According to r2SCAN+U, monoclinic NbVO5 (No. 5) has a calculated band gap of 2.13 eV.
At the DD-r2SCANH with spin-orbit coupling level, orthorhombic Tl5TiF9 (No. 26) shows a calculated band gap of 5.18 eV.
According to HSE06, monoclinic zinc diarsenide (No. 15) has a calculated band gap of 0.42 eV. Measurements on ZnAs2 (P21/c) find a band gap of 0.9 eV (298 K).
According to HSE06, rhombohedral BaW6O12 (No. 148) has a calculated band gap of 2.85 eV.
According to DD-RSH-CAM with spin-orbit coupling, orthorhombic Zn4Sn3O10 (No. 31) has a calculated band gap of 3.71 eV.
At the HSE06 level, Cs2LiBiO3 (P21/m) shows a calculated band gap of 3.87 eV.
At the r2SCAN+rVV10 level, rhombohedral Li3TlF6 (No. 146) shows a calculated band gap of 3.82 eV.
According to DD-RSH-CAM with spin-orbit coupling, ferroelectric LN (No. 161) has a calculated band gap of 6.01 eV. As measured, it has an optical gap of 3.8 eV (optical absorption).
At the HSE06+D3 level, monoclinic (Se4)(SO3F)2 (No. 12) shows a calculated band gap of 1.61 eV.
According to DD-r2SCANH with spin-orbit coupling, orthorhombic MgSnAsP (No. 24) has a calculated band gap of 1.89 eV.
At the r2SCAN+U level, tetragonal copper(I) orthovanadate (No. 121) shows a calculated band gap of 0.42 eV. In experiments on it, the optical gap is 1.17 eV (roughly, at an unstated temperature, by diffuse reflectance, on a powder).
At the HSE06 level, BaMoO4 (I41/amd) shows a calculated band gap of 5.42 eV. In the lab, BaMoO4 (scheelite, I41/a) shows an optical gap of 4.47 eV (powder, ball-milled 30 min at 850 rpm, crystallite size 27 nm, UV-Vis absorption).
At the r2SCAN level, trigonal In2GaAlTe4 (No. 156) shows a calculated band gap of 0.91 eV.
At the r2SCAN+rVV10 level, cubic La4Si3 (No. 220) shows a calculated band gap of 0.00 eV.
At the r2SCAN+rVV10 level, tetragonal AgPb3 (No. 123) shows a calculated band gap of 0.00 eV.
According to HSE06, monoclinic WON (No. 14) has a calculated band gap of 0.84 eV.
At the r2SCAN+D4 level, rhombohedral Bi2Ge4Se7 (No. 166) shows a calculated band gap of 0.23 eV.
At the HSE06 level, Mg3Ge2Te6 (P-31c) shows a calculated band gap of 1.62 eV.
According to DD-r2SCANH with spin-orbit coupling, monoclinic Cu2CdGeSe2S2 (No. 5) has a calculated band gap of 1.06 eV.
At the r2SCAN+rVV10 level, Bi2Ta3Te5 (I-43m) shows a calculated band gap of 0.54 eV.
At the HSE06 level, SiB2S3 (R-3m) shows a calculated band gap of 0.28 eV.
At the r2SCAN level, triclinic BaPbLa2Ga2O8 (No. 2) shows a calculated band gap of 3.97 eV.
At the HSE06 level, YB3O6 (Cc) (no spin) shows a calculated band gap of 6.98 eV.
At the r2SCAN level, tetragonal Ni2Cu4Ga6Al3 (No. 123) shows a calculated band gap of 0.00 eV.